Calculated properties

When AlN (wurtzite, P63mc) is measured, the electron affinity is 1.9 eV (298 K). With PBE, we obtain for a (11-20)-oriented surface of 2H-aluminum nitride (7.8 Å thick) an electron affinity of 2.96 eV.

Calculations on the (101) surface of Bi2O2Se (I4/mmm) (11.2 Å film) with PBE yield a mean distance to the nearest neighbour of 2.367 Å, a distance between the film's outermost nuclei of 9.777 Å and a shortest distance between two atoms of 2.182 Å.

With RPBE, we obtain for a (001)-oriented surface of MgCuAs (P4/nmm) (19.0 Å thick) a density of states within about 0.2 eV of the Fermi level of 0.075 states/eV per atom.

With WC, we obtain for a lanthanum-for-strontium substitution in SrIn2P2 (P6_3/mmc) (on 1 of 6 sublattice sites) (remark: doubtful: it includes the strain energy of another functional's geometry) a substitution energy of 0.33 eV.

With r2SCAN, we obtain for a (110)-oriented surface of L10 NiFe (3.5 Å thick) a density of states within about 0.2 eV of the Fermi level of 0.902 states/eV per atom, a spin polarisation near the Fermi level of -67.85 % and a largest spin moment on one atom of 3.092 μB.

Experiment gives PdSi (B31, Pnma) a band gap of 0 eV (a metal, no gap). With LDA+SOC, we obtain for palladium monosilicide (Pmmn) a computed band gap of 0.00 eV.

Calculations on an arsenic-for-sulfur substitution (site 5 of 8) in Ti2WMoS8 (P3m1) (on 1 of 24 sublattice sites) with r2SCAN (remark: doubtful: it includes the strain energy of another functional's geometry) yield a substitution energy of 2.12 eV.

Calculations on a (110) film of AlAs (about 10 Å thick, with Sb for the outermost As) with HSE06+D3(BJ) yield a computed smallest direct gap of 1.716 eV.

With PBEsol, we obtain for a neutral boron monovacancy in tetragonal diiron boride (I4/mcm) (24-atom supercell, B-rich conditions) a formation energy of 1.92 eV.

With LDA, we obtain for a (001)-oriented surface of B11 TiCu (17.5 Å thick) a work function of 4.31 eV.

With PBEsol, we obtain for PtNi6 (R-3m) a lattice constant a of 2.547 Å and a lattice constant c of 42.33 Å.

With PET-OMat-S (machine-learned potential), we obtain for MoCrSi2 (P2_1) a shear modulus (Hill average) of 96.93 GPa, a Young's modulus (Hill average) of 247.7 GPa, a Poisson's ratio (Hill average) of 0.278, a longitudinal speed of sound in a polycrystal of 7.057 km/s, a transverse speed of sound in a polycrystal of 3.915 km/s and an elastic Debye temperature of 546.6 K.

With PET-OMat-S+D3(BJ) (machine-learned potential), we obtain for Hf2ZrS6 (C2/m) (remark: without LO-TO splitting) a highest zone-center phonon of 339 cm⁻¹.

Calculations on a (110)-oriented surface of Li2AgSn (F-43m) (9.3 Å thick) with PBEsol (remark: doubtful: it includes the strain energy of another functional's geometry) yield a surface energy of 0.80 J/m².

Calculations on Cd2MgZnTe4 (I-4) with PBEsol yield a volume of 32.1 Å³ per atom.

With r2SCAN, we obtain for a gallium-for-aluminum substitution in scandium aluminate (R32) (on 1 of 8 sublattice sites) a substitution energy of 3.02 eV.

With r2SCAN, we obtain for a (100)-oriented surface of In2Ga3Sb5 (Imm2) (4.4 Å thick) an ionization energy of 5.04 eV.

As measured, LiF (Fm-3m) has a = 4.02 Å and a density of 2.64 g/cm³ (NaCl type). Calculations on lithium fluoride (Fm-3m) with PBEsol yield a lattice constant a of 4.008 Å, a density of 2.676 g/cm³, a mean distance to the nearest neighbour of 2.004 Å and a shortest distance between two atoms of 2.004 Å.

When bulk Te (P3121) is measured, the band gap is 0.33 eV. Calculations on the (0001) surface of trigonal Te (P3221) (17.9 Å film) with PBE yield a computed band gap of 0.00 eV.

With PBE, we obtain for a (010)-oriented surface of TiNbAl6 (C2/m) (5.8 Å thick) a mean distance to the nearest neighbour of 2.700 Å, a distance between the film's outermost nuclei of 3.924 Å and a shortest distance between two atoms of 2.673 Å.

With MACE-MPA-0 (machine-learned potential), we obtain for the (11-20) surface of ScAlN2 (R-3m) (6.0 Å film) a surface energy of 2.09 J/m².

Calculations on a (100)-oriented surface of CaGaN (P4/nmm) (7.1 Å thick) with PBEsol yield a density of states within about 0.2 eV of the Fermi level of 0.321 states/eV per atom.

With r2SCAN, we obtain for a germanium-for-antimony substitution in La5Sb3 (P6_3/mcm) (on 1 of 12 sublattice sites) a density of states within about 0.4 eV of the Fermi level of 0.950 states/eV per atom.

Calculations on ZnCdS2 (P-4m2) with PBEsol yield a shear modulus (Hill average) of 24.09 GPa, a Young's modulus (Hill average) of 64.83 GPa, an energy of mixing from CdS and ZnS in the F-43m structure of 16.12 meV/atom, a Poisson's ratio (Hill average) of 0.345, a longitudinal speed of sound in a polycrystal of 4.708 km/s and a transverse speed of sound in a polycrystal of 2.288 km/s.

Calculations on W2MoS3Se3 (Cm) with HSE06@PBE yield a computed band gap of 1.29 eV.

With PBE, we obtain for a bismuth-for-silicon substitution in SiGe3 (P-4m2) (on 1 of 8 sublattice sites) (remark: doubtful: it includes the strain energy of another functional's geometry) a substitution energy of 1.09 eV.

Calculations on a (110)-cut slab of indium arsenide (~9 Å thick, outermost As replaced by N) with PBE yield an electron affinity of 4.61 eV.

In the lab, TiSi2 (Cmcm) shows a density of 3.9 g/cm³ (C49). In the lab, TiSi2 (Cmcm) shows a = 3.55, b = 13.49, c = 3.55 Å (film, X-ray diffraction, on the paper's own axes). Calculations on C49 titanium disilicide (Cmcm) with PBEsol yield a lattice constant a of 3.517 Å, a lattice constant b of 13.35 Å, a lattice constant c of 3.556 Å, a density of 4.139 g/cm³, a mean distance to the nearest neighbour of 2.486 Å and a shortest distance between two atoms of 2.394 Å.

With PBEsol, we obtain for a chlorine-for-oxygen substitution in barium tungstate (C2/c) (on 1 of 16 sublattice sites) (remark: doubtful: it relaxed to a cell whose proportions differ from the given one's by over 8%) a substitution energy of 3.17 eV.

With rVV10, we obtain for a 2D sheet of Y2GeI2 (R-3m) (3L) an electron affinity of 4.48 eV.

As measured, MnNi3 (Pm-3m) has an ordered moment of 3.2 μB (for Mn, ordered alloy). Calculations on L12 MnNi3 (Pm-3m) with PBEsol yield a density of states within about 0.2 eV of the Fermi level of 1.075 states/eV per atom, a mean Fermi velocity of 2.520 10⁵ m/s, a spin polarisation near the Fermi level of 6.88 % and a largest spin moment on one atom of 3.156 μB.

Calculations on a (10-10) film of TiMoN2 (about 7 Å thick, with P for the outermost N) with PBEsol yield a work function of 5.01 eV.